rhombohedral PBr4 (space group R-3m) was studied in DFT-HSE06, where its calculated electronic band gap equals 2.33 eV. rhombohedral Rb3MoBr6 (space group R-3c) was studied in r2SCAN+rVV10, where its calculated electronic band gap equals 2.61 eV. chalcopyrite MgSiAs2 was studied in DFT-HSE06, where its calculated electronic band gap equals 1.81 eV. Experiment gives it an optical gap of 1.83 eV (at an unstated temperature). Within DFT-r2SCAN, TiMo2H6 (space group Immm) is found to have a calculated electronic band gap of 0.00 eV.